Task: estimate the DFT (r2SCAN) result for tetragonal gadolinium oxytelluride (Gd₂O₂Te) (I4/mmm).
Answer: largest spin moment on one atom 6.753 μB

Q: What does DFT (r2SCAN) give for tetragonal ordered Cs₀.₅Rb₀.₅CoF₄ (P4/nmm)?
A: The largest spin moment on one atom is 3.190 μB.

Q: What does DFT (r2SCAN) give for Pb2ZrMnO6 (P4mm)?
A: The largest spin moment on one atom is 2.800 μB.

Task: estimate the PBE+U result for orthorhombic sodium cobalt bismuth oxide (NaCo₄BiO₇) (Cmc2₁).
Answer: largest spin moment on one atom 2.650 μB

Task: estimate the DFT (r2SCAN) result for rhombohedral nickel tin oxide (Ni₃SnO₆) (R3).
Answer: largest spin moment on one atom 1.540 μB

Q: What does DFT-PBEsol give for tetragonal lanthanum iron aluminum oxide (La₃FeAl₂O₉) (P4/mmm) (remark: doubtful)?
A: The largest spin moment on one atom is 2.084 μB.

Task: estimate the PBE+U result for rhombohedral gadolinium indium oxide (Gd₃InO₆) (R-3).
Answer: largest spin moment on one atom 6.840 μB

Task: estimate the DFT-PBE result for trigonal barium titanium vanadium sulfide (Ba₂TiVS₆) (P-3m1).
Answer: largest spin moment on one atom 0.223 μB

Task: estimate the DFT-PBE result for double perovskite MoNiBa₂O₆ (at p = 4.5 GPa).
Answer: largest spin moment on one atom 1.578 μB
Experiment gives MoNiBa2O6 (Fm-3m) at ambient pressure an ordered moment of 2.04 μB (for Ni, neutron powder diffraction).

Task: estimate the DFT-PBE result for a nanosheet of VSeTe (under an in-plane biaxial strain of -0.5%).
Answer: largest spin moment on one atom 1.052 μB, energy relative to the unstrained cell 0.571 meV/atom and mean in-plane stress, positive in tension -0.473 N/m

Q: What does DFT (r2SCAN) give for trigonal lithium tin vanadium fluoride (LiSnVF₆) (P312)?
A: The largest spin moment on one atom is 1.850 μB.

Q: What does DFT (r2SCAN) give for K2NiF4-type dipotassium manganese tetrafluoride (+1.5% axial strain along [110] at fixed cross-section)?
A: The largest spin moment on one atom is 4.474 μB.
Measurements on unstrained K2MnF4 (K2NiF4 type, I4/mmm) find an ordered moment of 4.54 μB (single crystal, for Mn, 4.2 K, neutron scattering).

Q: What does DFT-PBEsol give for rhombohedral cesium cadmium nickel fluoride (Cs₄CdNi₃F₁₂) (R-3m)?
A: The largest spin moment on one atom is 1.672 μB.

Task: estimate the DFT-PBEsol result for tetragonal sodium nickel chloride (Na₂NiCl₄) (I4₁/amd) (+4.5% (001) biaxial strain).
Answer: largest spin moment on one atom 1.438 μB, energy relative to the unstrained cell 11.22 meV/atom and mean in-plane stress, positive in tension 1.679 GPa

Q: What does DFT (r2SCAN) give for cubic copper aluminum chromium sulfide (CuAlCr₄S₈) (F-43m) (+1.5% (001) biaxial strain)?
A: The largest spin moment on one atom is 2.771 μB.
Measurements on unstrained CuAlCr4S8 (F-43m) find an ordered moment of 2.2 μB (for Cr, 2 K, powder neutron diffraction).

Task: estimate the DFT-PBEsol result for monoclinic lithium manganese cobalt oxide (Li₇Mn₄CoO₁₂) (C2) ((001) in-plane biaxial strain of +2%, no out-of-plane cell relaxation) (remark: not the ground state).
Answer: largest spin moment on one atom 3.510 μB, energy relative to the unstrained cell 6.337 meV/atom and mean in-plane stress, positive in tension 6.484 GPa